Simulation summary

* strontium aluminum tantalate (Sr2AlTaO6) (space group #12): AM05 volume per atom 11.8 Å³ per atom
* HfZrPtS6 (space group Cm): rVV10 volume per atom 21.7 Å³ per atom
* ordered Sn0.5Si0.5O2 (space group #17): r2SCAN formation energy per atom -2.18 eV per atom
* Ga2GeO5 (space group #63): HSE06 a-axis lattice constant 3.640 Å, unit-cell parameter b 9.773 Å, c-axis lattice parameter 9.600 Å, density ρ 5.681 g/cm^3, mean NN distance 1.869 Å; vs experiment: Ga2GeO5 (Pnnm): density 4.98 g/cm³
* ordered RuAl0.75In2.25 (space group #1): PBEsol+DMFT calculated bandgap 0.00 eV
* rubidium cadmium oxide (Rb2CdO2) (space group #139): M11 calculated bandgap 7.79 eV
* intermetallic MnAu5 (space group #65): r²SCAN+rVV10 net magnetization 0.76 μB per atom
* Ag3SO4F (space group #215), -3% uniaxial deformation along [110], cell otherwise fixed: HSE06 wavenumber of the lowest-lying optical phonon at the Brillouin zone centre (negative if imaginary) 36.75 cm-1
* ordered ScAl0.5Ga0.5WO6 (space group #147): r2SCAN volume per atom 10.6 Å³ per atom
* Hf3ZrSe8 (space group P2/m): HSE06 calculated bandgap 0.68 eV
* ordered Ge0.5Si0.5C (space group #187), uniaxial strain ε = +0.5% along [11-20]: HSE06+D3(BJ) calculated min. direct gap 2.322 eV, energy relative to the unstrained structure 0.498 meV per atom, applied uniaxial stress (σ > 0 for tension) 2.334 GPa
* NiGaO3 (space group P63/mmc): PBEsol a-axis lattice constant 3.133 Å, c-axis lattice parameter 11.59 Å, density ρ 5.945 g/cm^3, mean NN distance 1.928 Å
* L10 CuPd (space group #123): PET-OMAD-S (machine-learned potential) (remark: without LO-TO splitting) ω_max(Γ) 220 cm-1
* ordered In0.5Ga0.5S0.25Se0.75 (space group #6): optB86b-vdW directional harmonic mean hole mass ⟨1/mh*⟩⁻¹ 0.232 m_0
* Al2GeS (space group I-42d): r²SCAN+rVV10 calculated bandgap 1.43 eV
* Ge7C (space group Amm2), +1.6% biaxial strain in the (001) plane, other dimensions held: PET-MAD-S 1.6 (machine-learned potential) energy relative to the unstrained structure 5.422 meV per atom, mean in-plane stress (negative in compression) 2.632 GPa
* lanthanum yttrium bismuth antimonide (La4Y4BiSb3) (space group #107): HSE06 volume per atom 31.5 Å³ per atom
* intermetallic Ti2NbIr (space group #40): r2SCAN formation energy per atom -0.60 eV per atom
* Li6PO5I (space group #216): r²SCAN+D4 (remark: doubtful) directional harmonic mean hole mass ⟨1/mh*⟩⁻¹ 3.498 m_0
* MoNbCSn (space group #164): rev-vdW-DF2 (remark: doubtful: it includes the strain energy of another functional's geometry) formation energy per atom -0.17 eV per atom
* B19 PtMo: EAM (force field) wavenumber of the lowest-lying optical phonon at the Brillouin zone centre (negative if imaginary) 26.57 cm-1
* silica (SiO2) (space group #5): MACE-MPA-0 (machine-learned potential) volume per atom 15.9 Å³ per atom; vs experiment: SiO2 (P3221): volume 12.55 Å³/atom (diffraction)
* lithium oxide (Li2O) (space group #225), +4.5% uniaxial deformation along [111], cell otherwise fixed: PET-OMat-S (machine-learned potential) energy relative to the unstrained structure 7.481 meV per atom, applied uniaxial stress (σ > 0 for tension) 5.913 GPa
* Hg2PbTeSSe (space group #4): PBEsol formation energy per atom -0.20 eV per atom